Al3P2As (space group P3m1), uniaxially strained by +1% along [0001]; PBE; static relative permittivity 10.9
rock-salt MgS (space group Fm-3m), -2% biaxial strain in the (001) plane; LDA; static relative permittivity 13.4 [measured: unstrained MgS (rock salt, Fm-3m): static permittivity = 11]
cubic lead fluoride; LDA; static relative permittivity 22.6 [measured: static permittivity = 29.3 (cubic)]
LiC (space group Immm), +2.4% equibiaxial strain in (001); PBEsol; static relative permittivity 6.5
rosiaite-type strontium metaantimonate; PBE; static relative permittivity 9.5
lutetium fluoride (space group P-3m1), applied [1-100]–[11-20] shear of +3%; PBEsol; static relative permittivity 10.8 [measured: unstrained LuF3 (Pnma): static permittivity = 16.11 (along c, 295 K, polarized infrared reflectance)]
Al4AsSb3 (space group I-42m), +1.2% equibiaxial strain in (001); PBEsol (remark: doubtful); static relative permittivity 13.3
2H-gallium phosphide, uniaxially strained by +0.5% along [1-100]; PBEsol (remark: doubtful); static relative permittivity 12.3 [measured: unstrained GaP (F-43m): static permittivity = 10.75]